ClH4P (P4/nmm, tetragonal) by HSE06 => calculated E_g (direct) 5.81 eV
Ca2IN (R-3m, rhombohedral) by HSE06 => calculated E_g (direct) 3.45 eV
InBO2 (R3) by HSE06 => calculated E_g (direct) 0.73 eV
Cl2NbSSe (Cm, monoclinic) by HSE06 => calculated E_g (direct) 2.07 eV
Lu2O2Se (P-3m1, trigonal) by HSE06 => calculated E_g (direct) 3.17 eV
Mg3Sb4Y2 (P-3m1, trigonal) by HSE06 => calculated E_g (direct) 0.57 eV
KRuF6 (R-3m) by r2SCAN+rVV10 => calculated E_g (direct) 2.25 eV
Na3GdF6 (R-3) by r2SCAN+rVV10 => calculated E_g (direct) 6.12 eV
O6Pb2TiZr (P4mm, tetragonal) by HSE06 => calculated E_g (direct) 3.92 eV
BiCl6Cs3 (P2_1/c, monoclinic) by HSE06 => calculated E_g (direct) 5.10 eV
K2Sr2W3O12 (C222) by HSE06 => calculated E_g (direct) 5.93 eV
Ni2O6Sr3 (R-3c, rhombohedral) by r2SCAN+U => calculated E_g (direct) 1.80 eV
Cl6Pt2Te (P-1, triclinic) by HSE06 => calculated E_g (direct) 2.58 eV
AuSbTe (C2/c, monoclinic) by HSE06 => calculated E_g (direct) 0.70 eV
InS2Tl-III by HSE06 => calculated E_g (direct) 1.98 eV; vs observed: InS2Tl (monoclinic layered, C2/c): smallest direct gap = 2.28 eV (300 K, optical measurements)
F5H3Na2 (P2, monoclinic) by HSE06 => calculated E_g (direct) 8.19 eV, calculated density 2.03 g cm⁻³, ΔE vs. competing phases 67 meV/atom
CsCdAlSe3 (P2221) by HSE06 => calculated E_g (direct) 2.57 eV
Be4N4U (I4/m, tetragonal) by r2SCAN => calculated E_g (direct) 0.64 eV
Ba2MnO4 (I4/mmm) by r2SCAN+rVV10 => calculated E_g (direct) 0.78 eV
InNaSe2 (R-3m, rhombohedral) by HSE06 => calculated E_g (direct) 2.11 eV
CdMn4Na2P4 (Pmm2, orthorhombic) by r2SCAN => calculated E_g (direct) 0.99 eV
PbS (I4_1/a, tetragonal) by PBE => calculated E_g (direct) 2.02 eV; vs observed: PbS (rocksalt, Fm-3m): smallest direct gap = 0.41 eV (300 K)
Br6Cs2Ni (Fm-3m, cubic) by HSE06 => calculated E_g (direct) 1.11 eV
AlSi2Te6Tl (P1, triclinic) by HSEsol => calculated E_g (direct) 2.26 eV, calculated density 5.37 g cm⁻³, ΔE vs. competing phases 14 meV/atom